Au1 I4 In1 [C2/m, no. 12], at 3 GPa; PBE+D3(BJ); length of lattice vector a: 13.01 angstrom; lattice parameter b: 4.124 angstrom; lattice constant c: 7.067 angstrom; D_calc: 7.295 g cm⁻³; ⟨dNN⟩: 2.907 angstrom; d_min(I–first shell): 2.893 angstrom
CrB-type ZrNi, at 15 GPa; PW91; volume per atom: 15 A^3/atom [measured: ZrNi (Cmcm) at ambient pressure: volume = 16.65 Å³/atom (diffraction)]
Hf3 Si5 W4 [Cm, no. 8]; DFT-PBE; calculated electronic band gap: 0.0 eV
ZrSnSe4 [C2/m], +2% uniaxial strain along [001]; r2SCAN+D3(BJ); maximum first-shell bond length around selenium: 2.785 angstrom; mean ε_trans: -0.585 %
As1 Cl2 Ge1 K1 [P-6m2, no. 187], at 4.5 GPa; DFT-PBE; density of states N(E) averaged over approximately EF ± 0.2 eV: 1.043 states/eV per atom
Cu1 Li2 O8 W2 [P-1, no. 2], +3% uniaxial strain along [100]; revPBE; conduction-band effective mass: 1.33 m_e
Ag1 Cl1 In1 P1 [P3m1, no. 156], +1.5% biaxial strain in the (10-10) plane; revPBE; volume per atom: 29 A^3/atom
O8 Ti1 V1 W2 [Pmmm, no. 47], +3% biaxial strain in the (001) plane; PW91 (remark: doubtful); density of states N(E) averaged over approximately EF ± 0.4 eV: 0.684 states/eV per atom
Nb1 O4 Zr1 [P-4m2, no. 115]; optB86b-vdW; density of states N(E) averaged over approximately EF ± 0.2 eV: 0.652 states/eV per atom
zinc pyroarsenate (Zn2As2O7) [C2/m, no. 12], -2% biaxial strain in the (010) plane; DFT-r2SCAN; maximum first-shell bond length around oxygen: 1.711 angstrom; out-of-plane strain ε⊥ for the (010) orientation: 2.523 %
Ti3Al5 [Pmmm], +2% uniaxial strain along [100], other dimensions held; DFT-r2SCAN; density of states N(E) averaged over approximately EF ± 0.2 eV: 0.545 states/eV per atom
MgBeO2 [P3m1], +1.5% uniaxial strain along [1-100], other dimensions held; DFT-r2SCAN; calculated Eg^dir: 5.191 eV